{"formula": "FeB3O6", "sg": "R-3c", "xc": "r2SCAN+U", "net spin moment [μ_B/atom]": 0.0}
{"formula": "CaLaNi10", "sg": "P-4m2", "xc": "DFT (r2SCAN)", "theoretical density [g/cc]": 7.81, "formation energy ΔEcp relative to the most competing phases [meV/atom]": 184, "atomisation energy per atom [eV/atom]": 4.35, "electronic DOS g(EF) [per eV per atom]": 0.93}
{"formula": "LiAl(CN2)2", "sg": "C2/m", "xc": "HSE06, on the structure from r2SCAN", "ion-clamped dielectric constant from the HSE06 hybrid functional": 3.41}
{"formula": "ZnNi2TeO6", "sg": "R3", "xc": "DFT (r2SCAN)", "net spin moment [μ_B/atom]": 0.0}
{"formula": "LiNbO3-type zinc metatitanate", "sg": "R3c", "experiment": "ZnTiO3 (R-3): formation enthalpy -309.1 kcal/mol, or -2.681 eV/atom (298 K)", "xc": "r2SCANh", "heat of formation [eV/atom]": -2.7}
{"formula": "FeVMoO7", "sg": "R-3", "experiment": "FeVMoO7 (P-1): ordered moment 4 μB (for Fe, at 4 K, by neutron diffraction)", "xc": "r2SCAN+U", "maximum atomic magnetic moment μ_max [μB]": 4.04, "saturation magnetization [T]": 0.00, "energy by which FM order is favored over the best competing order [meV per magnetic atom]": -4}
{"formula": "Lu3GaO6", "sg": "Cmc21", "xc": "a fit to the RPA's screening (on r2SCAN's bands)", "screening parameter μ [Å⁻¹]": 1.47}
{"formula": "Sc6NiSi2", "sg": "P-62m", "xc": "DFT (PBE)", "heat of formation [eV/atom]": -0.5}
{"formula": "NaLiTiO3", "sg": "C2/m", "xc": "DFT (r2SCAN)", "G-modulus [GPa]": 75, "Young's modulus E [GPa]": 185}
{"formula": "La2ThI2Br5", "sg": "I4/mmm", "xc": "r2SCAN+U", "G-modulus [GPa]": 18.7, "Young's modulus E [GPa]": 48.8}
{"formula": "Na2MgGeO4", "sg": "Pc", "xc": "r2SCANh", "average volume per atom [Å³ per atom]": 13}
{"formula": "Lu3FeO6", "sg": "Amm2", "xc": "DFT (r2SCAN)", "heat of formation [eV/atom]": -3.3}
{"formula": "NaBaPtH5", "sg": "Pmmm", "xc": "hybrid DFT (HSE06)", "calculated E_gap [eV]": 1.2}
{"formula": "CaYCo2O6", "sg": "Amm2", "xc": "DFT (r2SCAN)", "remark": "the magnetic order is undecided", "net spin moment [μ_B/atom]": 0.1}
{"formula": "LaZnI", "sg": "P-3m1", "xc": "r2SCAN+rVV10", "net spin moment [μ_B/atom]": 0.0}
{"formula": "elpasolite K2LiScF6", "xc": "r2SCAN+rVV10", "average volume per atom [Å³ per atom]": 13}
{"formula": "Ti2OsPd", "sg": "Fm-3m", "xc": "DFT (PBE)", "theoretical density [g/cc]": 10.62, "formation energy ΔEcp relative to the most competing phases [meV/atom]": 70, "atomisation energy per atom [eV/atom]": 6.23, "electronic DOS g(EF) [per eV per atom]": 1.08}
{"formula": "Li2NiO3", "sg": "C2/m", "xc": "DFT (r2SCAN)", "theoretical density [g/cc]": 4.24, "formation energy ΔEcp relative to the most competing phases [meV/atom]": -81, "atomisation energy per atom [eV/atom]": 4.39}
{"formula": "Ag2MnGaTe4", "sg": "P2221", "xc": "DFT (r2SCAN)", "heat of formation [eV/atom]": -0.3}
{"formula": "La2InSn2", "sg": "Immm", "xc": "DFT (r2SCAN)", "theoretical density [g/cc]": 6.91, "formation energy ΔEcp relative to the most competing phases [meV/atom]": 53, "atomisation energy per atom [eV/atom]": 4.12, "electronic DOS g(EF) [per eV per atom]": 0.65}
{"formula": "KCrO2", "sg": "Cmcm", "xc": "r2SCAN+rVV10", "calculated E_gap [eV]": 0.8}
{"formula": "Cs4BiMgCl3", "sg": "P4/nmm", "xc": "r2SCAN+rVV10", "heat of formation [eV/atom]": -1.7}
{"formula": "TbPd5In4", "sg": "R-3m", "xc": "DFT (PBE)", "G-modulus [GPa]": 26.8, "Young's modulus E [GPa]": 74}
{"formula": "LaNi2P2", "sg": "I4/mmm", "xc": "DFT (r2SCAN)", "theoretical density [g/cc]": 6.59, "formation energy ΔEcp relative to the most competing phases [meV/atom]": 14, "atomisation energy per atom [eV/atom]": 5.06, "electronic DOS g(EF) [per eV per atom]": 0.61}